DFT results

Se5 Sn3 Te1 (No. 146) by DFT (LDA) (remark: without LO-TO splitting) → highest phonon wavenumber at q = 0 (without LO–TO splitting) 234 1/cm
Mo3 W4 (No. 166) by DFT (PBEsol) → V/N 15.5 Å³/atom
4H-SnS2 by DFT (LDA) → V/N 21.5 Å³/atom
Al1 Mn1 (No. 221) by DFT (PBEsol) → total magnetic moment per atom 0.93 Bohr magnetons per atom
Ag1 Cu1 Sc2 Se4 (No. 121), +1.5% [001] uniaxial strain, lateral dimensions fixed by DFT (r2SCAN) → lowest optical-branch frequency at the BZ center (negative for an imaginary mode) 30.41 1/cm, average ε∞ 7.130, mean long-wavelength refractive index 2.670
Cd2Mg3ZnS2Se4 (P1) by WC → V/N 25.0 Å³/atom
wurtzite CdSe (No. 186), uniaxially strained by +2% along [1-100] by DFT (PBEsol) → calculated bandgap energy 0.49 eV [experimental value: unstrained CdSe (P63mc): band gap = 1.7 eV (300 K)]
Li4HgP2 (R-3m) by GAM → ΔHf -0.24 eV per atom
Ba3CaRu2O9 (P-3m1) by DFT (r2SCAN) → V/N 13.8 Å³/atom [experimental value: Ba3CaRu2O9 (P63/mmc): volume = 14.60 Å³/atom (diffraction)]
Sc2Ti4O11 (C2/m) by DFT (PBEsol) → directionally averaged hole effective mass (harmonic mean) 2.131 m_0, VRH shear modulus G 57.93 GPa, E_VRH 155.5 GPa, polycrystalline Poisson's ratio ν (Hill average) 0.342, aggregate compressional wave velocity VP 7.944 km/s
Hf2 O7 Sc2 (No. 12) by hybrid DFT (HSE06) → calculated Eg (direct) 6.201 eV, directionally averaged hole effective mass (harmonic mean) 1.923 m_0
Ga1 Ru1 Sr2 (No. 160), +1.5% biaxial strain parallel to (0001), zero out-of-plane strain by M06-SX → density of states within about 0.2 eV of the Fermi energy 0.701 states/eV per atom
N2 O2 Pt1 (No. 166), at 3 GPa by HSE06+D3 → calculated bandgap energy 3.42 eV
Al1 Ba1 Pt4 (No. 216) by SCAN+rVV10 → V/N 18.4 Å³/atom
Br2 Cl3 I1 K2 S1 (No. 42) by MACE-MPA-0+D3(BJ) (machine-learned potential) → V/N 30.1 Å³/atom
PbHg2ZnTe4 (Pmm2) by DFT (r2SCAN) → V/N 36.2 Å³/atom
S5 Se1 Zr3 (No. 8) by r2SCAN+rVV10 (remark: doubtful: it includes the strain energy of another functional's geometry) → ΔHf -1.81 eV per atom
Br3 H3 S3 Ti2 Zr1 (No. 8) by PET-OMat-S+D3(BJ) (machine-learned potential) → ΔHf -1.20 eV per atom
Ca6 O8 Sn1 (No. 225), at 4.5 GPa by DFT (LDA) → V/N 13.3 Å³/atom
Al4 As4 Hg1 Se1 (No. 160) by DFT (PBEsol) → lowest optical-branch frequency at the BZ center (negative for an imaginary mode) 24.22 1/cm
Br1 Cu2 I1 (No. 101) by r2SCAN+D3(BJ) → ΔHf -0.29 eV per atom
MoTi3N4 (Pmmm) by MACE-MPA-0 (machine-learned potential) → lowest optical-branch frequency at the BZ center (negative for an imaginary mode) 18.88 1/cm
Cd6TeSe5 (P31m) by B1WC (remark: doubtful: it includes the strain energy of another functional's geometry) → energy relative to the composition-weighted average of CdSe and CdTe in their P63mc forms 5.144 meV/atom
In1 Se1 Y2 (No. 166) by r2SCAN+SOC → ΔHf -1.32 eV per atom